First-principles data

Crystal & Space group & Case & Functional & Result & expt. \\
\hline
CoNi3Al4 & Im-3m & +1% biaxial strain in the (001) plane & LDA & magnetization M 0.09 μB per atom & - \\
K2NaGaAs2 & Ibam & -2% biaxial strain in the (001) plane & GGA-PBEsol & CBM effective mass 0.13 m_e & - \\
La3Sn & Pm-3m & - & LDA & N(E) within ~0.2 eV of E_F 1.305 states/eV per atom & - \\
LaAlO3 & Imma & +2.4% (001) biaxial strain & GGA-PBE & volume per atom 11.6 Å3/atom & unstrained LaAlO3 (Pm-3m): volume = 11.08 Å³/atom (diffraction) \\